{"formula": "In2TeS4", "sg": "I4/m", "xc": "DFT (r2SCAN)", "shear modulus of elasticity [GPa]": 16, "Young's modulus of elasticity [GPa]": 38}
{"formula": "MgTe3Zn2", "sg": "Cc, #9", "xc": "r2SCAN+rVV10", "shear modulus of elasticity [GPa]": 20, "Young's modulus of elasticity [GPa]": 52}
{"formula": "Ca3P14Si8", "sg": "P2_1/c, #14", "xc": "DFT (r2SCAN)", "shear modulus of elasticity [GPa]": 38, "Young's modulus of elasticity [GPa]": 93}
{"formula": "dipotassium tungstate", "sg": "C2/m, #12", "xc": "DFT (r2SCAN)", "shear modulus of elasticity [GPa]": 10, "Young's modulus of elasticity [GPa]": 27}
{"formula": "CoGaMg", "sg": "Cmcm, #63", "xc": "DFT (r2SCAN)", "shear modulus of elasticity [GPa]": 67, "Young's modulus of elasticity [GPa]": 166}
{"formula": "Ba2O3Zn", "sg": "Pnma, #62", "xc": "DFT (r2SCAN)", "shear modulus of elasticity [GPa]": 40, "Young's modulus of elasticity [GPa]": 103}
{"formula": "Hf2N4Zr", "sg": "I-42d, #122", "xc": "DFT (r2SCAN)", "shear modulus of elasticity [GPa]": 115, "Young's modulus of elasticity [GPa]": 290}
{"formula": "MgMnTe2", "sg": "P-4m2, #115", "xc": "r2SCAN+rVV10", "shear modulus of elasticity [GPa]": 12, "Young's modulus of elasticity [GPa]": 34}
{"formula": "As2Rb2Se6Sn", "sg": "P-3, #147", "xc": "r2SCAN+rVV10", "shear modulus of elasticity [GPa]": 15, "Young's modulus of elasticity [GPa]": 38}
{"formula": "As3Mg2PSn2", "sg": "C2, #5", "xc": "r2SCAN+rVV10", "shear modulus of elasticity [GPa]": 26, "Young's modulus of elasticity [GPa]": 67}
{"formula": "titanium aluminum carbide 312 MAX phase", "observed": "shear modulus = 124 GPa (295 K, pulse-echo ultrasound), Young's modulus = 297 GPa", "xc": "DFT (r2SCAN)", "shear modulus of elasticity [GPa]": 139, "Young's modulus of elasticity [GPa]": 326}
{"formula": "FeSb2Ti4", "sg": "I4/mcm, #140", "xc": "DFT (r2SCAN)", "shear modulus of elasticity [GPa]": 63, "Young's modulus of elasticity [GPa]": 155}